Cd₂SO (space group P4/mmm), -1% (110) biaxial strain by GGA-PBEsol => atomic volume 16 Å³/atom
AuSbF₄ (space group Cmmm) by PET-MAD-S 1.6+D3(BJ) (machine-learned potential) => atomic volume 18 Å³/atom
KScHf2O6 (space group P4/mmm) by SevenNet-0 (machine-learned potential) => atomic volume 14 Å³/atom
strontium ruthenium tin oxide (Sr₂RuSnO₆) (space group P4/mmm), P = 8 GPa by MACE-MPA-0 (machine-learned potential) (remark: not the ground state) => atomic volume 13 Å³/atom
MoSSe (space group P-6m2), +1.5% biaxial strain in the (0001) plane by GFN1-xTB (tight binding) (remark: doubtful: it relaxed to a cell whose proportions differ from the given one's by over 8%) => atomic volume 19 Å³/atom
titanium yttrium oxide (TiYO₃) (space group P3m1), P = 10 GPa by GGA-PBE => atomic volume 11 Å³/atom; vs experiment: TiYO3 (Pnma) at ambient pressure: volume 11.55 Å³/atom (293 K, diffraction)
OsSbSe (space group P21/c), +0.8% biaxial strain in the (001) plane by CHGNet 0.3.0 (machine-learned potential) => atomic volume 21 Å³/atom
yttrium scandium aluminum nitride (YSc₂AlN₄) (space group R3m) by GGA-PBE => atomic volume 12 Å³/atom